PtCo3Ge2Si2 (Pm, no. 6), uniaxial strain ε = +2% along [001]
functional: DFT (r2SCAN)
unit-cell parameter a: 5.272 Å
lattice constant b: 3.243 Å
cell parameter along the c axis: 6.145 Å
theoretical density: 9.060 g/cm³
average distance from each atom to its closest neighbor: 2.327 Å
minimum first-shell distance around Co: 2.241 Å

IrCo5 (C2/m, no. 12), uniaxial strain ε = +0.5% along [100]
functional: DFT (PBEsol)
unit-cell parameter a: 8.333 Å
lattice constant b: 2.536 Å
cell parameter along the c axis: 6.967 Å
theoretical density: 12.10 g/cm³
average distance from each atom to its closest neighbor: 2.445 Å
minimum first-shell distance around Ir: 2.528 Å

Li3Fe3TiO8 (R-3m, no. 166)
functional: PBE+U
unit-cell parameter a: 5.972 Å
cell parameter along the c axis: 14.74 Å

CuAlTe2 (copper aluminum ditelluride) (P3m1, no. 156), biaxial ε∥ = -0.5%, (0001) plane
functional: DFT (PBEsol)
unit-cell parameter a: 4.215 Å
cell parameter along the c axis: 6.984 Å
theoretical density: 5.343 g/cm³
average distance from each atom to its closest neighbor: 2.545 Å
minimum first-shell distance around Te: 2.511 Å
distance from Te to its farthest first-shell neighbor: 2.717 Å
measured: unstrained CuAlTe2 (chalcopyrite, I-42d): density = 5.5 g/cm³

Ni2TlS2 (I4/mmm, no. 139)
functional: DFT (PBE)
unit-cell parameter a: 3.807 Å
cell parameter along the c axis: 12.91 Å
theoretical density: 6.848 g/cm³
average distance from each atom to its closest neighbor: 2.473 Å
measured: a = 3.79, c = 12.77 Å (ThCr2Si2-type tetragonal, 300 K, powder XRD)

IrPtNi6Si8 (Pm, no. 6), biaxial ε∥ = +1.2%, (001) plane
functional: DFT (PBEsol)
unit-cell parameter a: 5.260 Å
lattice constant b: 3.430 Å
cell parameter along the c axis: 11.27 Å
theoretical density: 7.877 g/cm³
average distance from each atom to its closest neighbor: 2.301 Å
minimum first-shell distance around Pt: 2.369 Å

Cd3HgTe4 (R3m, no. 160)
functional: DFT (PBE)
unit-cell parameter a: 4.689 Å
cell parameter along the c axis: 45.88 Å
theoretical density: 5.976 g/cm³
average distance from each atom to its closest neighbor: 2.869 Å

RuFeGa2 (P4/mmm, no. 123), external pressure of 6 GPa
functional: DFT (PBE)
unit-cell parameter a: 2.960 Å
cell parameter along the c axis: 5.840 Å
theoretical density: 9.618 g/cm³
average distance from each atom to its closest neighbor: 2.539 Å

cubic gallium arsenide
functional: DFT (PBEsol)
unit-cell parameter a: 5.660 Å
theoretical density: 5.297 g/cm³
average distance from each atom to its closest neighbor: 2.451 Å
minimum first-shell distance around As: 2.451 Å
distance from As to its farthest first-shell neighbor: 2.451 Å
measured: a = 5.65 Å (300 K), density = 5.316 g/cm³ (zincblende, 300 K)

MoSSe (P-6m2, no. 187), biaxial ε∥ = -2.4%, (0001) plane
functional: PBE+D3(BJ)
unit-cell parameter a: 3.133 Å
cell parameter along the c axis: 12.51 Å
theoretical density: 6.461 g/cm³
average distance from each atom to its closest neighbor: 2.450 Å
minimum first-shell distance around Mo: 2.396 Å
distance from Mo to its farthest first-shell neighbor: 2.503 Å

Mn2Fe3Ni7 (Fmmm, no. 69), biaxial ε∥ = -0.5%, (001) plane
functional: DFT (PBEsol)
unit-cell parameter a: 4.939 Å
lattice constant b: 6.964 Å
cell parameter along the c axis: 15.05 Å
theoretical density: 8.831 g/cm³
average distance from each atom to its closest neighbor: 2.460 Å
minimum first-shell distance around Mn: 2.470 Å

CuAg2TeS3Cl (Cm)
functional: DFT (PBE)
unit-cell parameter a: 8.754 Å
lattice constant b: 7.500 Å
cell parameter along the c axis: 5.855 Å
theoretical density: 4.679 g/cm³
average distance from each atom to its closest neighbor: 2.388 Å
lattice parameter β (conventional cell): 96.09 degrees

TaNbCo6 (P4/mmm)
functional: DFT (PBEsol)
unit-cell parameter a: 3.585 Å
cell parameter along the c axis: 7.170 Å
theoretical density: 11.31 g/cm³
average distance from each atom to its closest neighbor: 2.534 Å
minimum first-shell distance around Nb: 2.533 Å
distance from Nb to its farthest first-shell neighbor: 2.535 Å

trigonal Cs3Sb2Br9 (P-3m1)
functional: DFT (PBE)
unit-cell parameter a: 8.141 Å
cell parameter along the c axis: 9.949 Å
theoretical density: 3.959 g/cm³
average distance from each atom to its closest neighbor: 3.044 Å
measured: a = 7.896, c = 9.699 Å (trigonal layered halide perovskite, synchrotron powder XRD)

Mg3SeTe2 (Imm2), +2.25% biaxial strain in the (010) plane
functional: DFT (r2SCAN)
unit-cell parameter a: 4.546 Å
lattice constant b: 13.11 Å
cell parameter along the c axis: 6.408 Å
theoretical density: 3.540 g/cm³
average distance from each atom to its closest neighbor: 2.675 Å
minimum first-shell distance around Te: 2.806 Å

Ba2TiNbO6 (P4/mmm, no. 123), external pressure of 10 GPa
functional: DFT (PBEsol)
unit-cell parameter a: 3.962 Å
cell parameter along the c axis: 7.906 Å
theoretical density: 6.842 g/cm³
average distance from each atom to its closest neighbor: 2.128 Å
minimum first-shell distance around Ti: 1.963 Å
distance from Ti to its farthest first-shell neighbor: 1.981 Å

HfZrVTe6 (P3m1, no. 156)
functional: PBE+D3(BJ)
unit-cell parameter a: 3.790 Å
cell parameter along the c axis: 19.27 Å
theoretical density: 7.526 g/cm³
average distance from each atom to its closest neighbor: 2.814 Å

Sr2PbZrO6 (Fm-3m, no. 225)
functional: DFT (r2SCAN)
unit-cell parameter a: 8.376 Å
theoretical density: 6.439 g/cm³
average distance from each atom to its closest neighbor: 2.248 Å
minimum first-shell distance around Pb: 2.126 Å
distance from Pb to its farthest first-shell neighbor: 2.126 Å

WTeO3Se3 (Cmm2)
functional: DFT (LDA)
unit-cell parameter a: 7.708 Å
lattice constant b: 9.520 Å
cell parameter along the c axis: 5.504 Å
theoretical density: 4.903 g/cm³
average distance from each atom to its closest neighbor: 2.106 Å
minimum first-shell distance around W: 1.717 Å

Fe8Co7Ni (P4/mmm, no. 123), biaxial ε∥ = +1%, (001) plane
functional: DFT (PBE)
unit-cell parameter a: 2.876 Å
cell parameter along the c axis: 22.46 Å
theoretical density: 8.206 g/cm³
average distance from each atom to its closest neighbor: 2.468 Å
minimum first-shell distance around Co: 2.455 Å
distance from Co to its farthest first-shell neighbor: 2.477 Å

Zn2SSe (P3m1, no. 156)
functional: DFT (PBE)
unit-cell parameter a: 3.948 Å
cell parameter along the c axis: 6.484 Å
theoretical density: 4.587 g/cm³
average distance from each atom to its closest neighbor: 2.392 Å

InVC2 (P3m1), -1% uniaxial strain along [0001]
functional: DFT (PBE)
unit-cell parameter a: 3.515 Å
cell parameter along the c axis: 10.44 Å
theoretical density: 5.645 g/cm³
average distance from each atom to its closest neighbor: 1.995 Å
minimum first-shell distance around C: 1.829 Å
distance from C to its farthest first-shell neighbor: 2.212 Å

W2SSe3 (P3m1, no. 156), uniaxial strain ε = +1.5% along [1-100]
functional: r²SCAN+D3(BJ)
unit-cell parameter a: 3.298 Å
cell parameter along the c axis: 12.88 Å
theoretical density: 8.796 g/cm³
average distance from each atom to its closest neighbor: 2.488 Å
minimum first-shell distance around W: 2.419 Å
distance from W to its farthest first-shell neighbor: 2.541 Å

Cd8SSeTe6 (Pmm2, no. 25)
functional: DFT (PBE)
unit-cell parameter a: 4.570 Å
lattice constant b: 18.30 Å
cell parameter along the c axis: 6.436 Å
theoretical density: 5.478 g/cm³
average distance from each atom to its closest neighbor: 2.743 Å
minimum first-shell distance around Se: 2.697 Å